{"formula": "Al7P4As3", "sg": "Cm", "xc": "DFT-HSE06", "lattice constant a [Å]": 17.14, "lattice constant b [Å]": 3.934, "lattice constant c [Å]": 9.633}
{"formula": "alpha-RhBi2", "xc": "DFT-r2SCAN", "lattice constant a [Å]": 6.949, "lattice constant b [Å]": 6.861, "lattice constant c [Å]": 7.003, "density [g/cm³]": 11.63, "mean distance to the nearest neighbour [Å]": 2.714, "β of the conventional cell [°]": 117.0, "experiment": "a = 6.921, b = 6.795, c = 6.961 Å (on the paper's own axes), density = 12.06 g/cm³ (α, powder, 293 K, annealed at 250 C, immersion in CCl4)"}
{"formula": "RbMg4Sb3", "sg": "R-3m", "xc": "DFT-r2SCAN", "lattice constant a [Å]": 4.740, "lattice constant c [Å]": 38.85}
{"formula": "L12 Fe3Pt", "xc": "DFT-PBEsol", "lattice constant a [Å]": 3.673, "experiment": "a = 3.75 Å (L1_2)"}
{"formula": "Ca2MgO3", "sg": "P-3m1", "case": "P substituting for O (next to 3 Ca and 3 Mg), 1 in 12", "xc": "DFT-HSE06", "lattice constant a [Å]": 3.379, "lattice constant c [Å]": 8.058, "mean distance from the doped site to its 6 nearest neighbours [Å]": 2.536, "change in volume per atom [%]": 8.382}
{"formula": "Ba2Ag4Sn3Bi", "sg": "P-4m2", "case": "Sb substituting for Sn (4-fold site), 1 in 12", "xc": "DFT-r2SCAN", "lattice constant a [Å]": 4.873, "lattice constant c [Å]": 11.59, "mean distance from the doped site to its 4 nearest neighbours [Å]": 2.955, "change in volume per atom [%]": -0.001}
{"formula": "TaIrSi", "sg": "Pnma", "case": "hafnium-for-tantalum substitution (Hf_Ta), 25% Hf", "xc": "DFT-r2SCAN", "lattice constant a [Å]": 6.420, "lattice constant b [Å]": 3.817, "lattice constant c [Å]": 7.297, "mean distance from the doped site to its 15 nearest neighbours [Å]": 2.976, "change in volume per atom [%]": 1.571}
{"formula": "D019 Ti3In", "sg": "P63/mmc", "case": "Co substituting for Ti, 1 in 18", "xc": "DFT-PBEsol", "lattice constant a [Å]": 5.816, "lattice constant c [Å]": 4.690, "mean distance from the doped site to its 12 nearest neighbours [Å]": 2.846, "change in volume per atom [%]": -1.528}
{"formula": "MnBi2Te4", "sg": "P-1", "xc": "DFT-r2SCAN", "remark": "not the ground state", "lattice constant a [Å]": 4.354, "lattice constant b [Å]": 7.488, "lattice constant c [Å]": 15.12}
{"formula": "Ag2GaSnSe4", "sg": "I-4", "case": "manganese-for-silver substitution (Mn_Ag) (site 1 of 2), 1 in 10", "xc": "DFT-r2SCAN", "lattice constant a [Å]": 6.028, "lattice constant c [Å]": 12.05, "mean distance from the doped site to its 4 nearest neighbours [Å]": 2.507, "change in volume per atom [%]": -0.359}
{"formula": "3R-MoS2", "case": "rhodium-for-molybdenum substitution (Rh_Mo), 1 in 16", "xc": "r²SCAN+D3(BJ)", "lattice constant a [Å]": 3.184, "lattice constant c [Å]": 18.36, "mean distance from the doped site to its 6 nearest neighbours [Å]": 2.383, "change in volume per atom [%]": 0.337}
{"formula": "Mg3TiRh4", "sg": "P4/mmm", "case": "Cu substituting for Rh, 1 in 16", "xc": "DFT-r2SCAN", "lattice constant a [Å]": 4.343, "lattice constant c [Å]": 6.192, "mean distance from the doped site to its 14 nearest neighbours [Å]": 2.846, "change in volume per atom [%]": 0.038}
{"formula": "D019 Ni3Sn", "case": "lithium-for-tin substitution (Li_Sn), 1 in 6", "xc": "DFT-r2SCAN", "lattice constant a [Å]": 5.215, "lattice constant c [Å]": 4.167, "mean distance from the doped site to its 12 nearest neighbours [Å]": 2.575, "change in volume per atom [%]": -2.118}
{"formula": "Ag2HgGeSe2Te2", "sg": "C2", "case": "sodium-for-silver substitution (Na_Ag), 1 in 8", "xc": "DFT-r2SCAN", "lattice constant a [Å]": 13.76, "lattice constant b [Å]": 6.153, "lattice constant c [Å]": 6.105, "mean distance from the doped site to its 4 nearest neighbours [Å]": 2.900, "change in volume per atom [%]": 0.647}
{"formula": "Au5Ag", "sg": "Cmmm", "xc": "DFT-r2SCAN", "lattice constant a [Å]": 4.162, "lattice constant b [Å]": 12.58, "lattice constant c [Å]": 4.006}
{"formula": "Ba4PbSn3O12", "sg": "Im-3m", "case": "aluminum-for-tin substitution (Al_Sn), 1 in 6", "xc": "DFT-r2SCAN", "lattice constant a [Å]": 8.295, "mean distance from the doped site to its 6 nearest neighbours [Å]": 1.990, "change in volume per atom [%]": -1.636}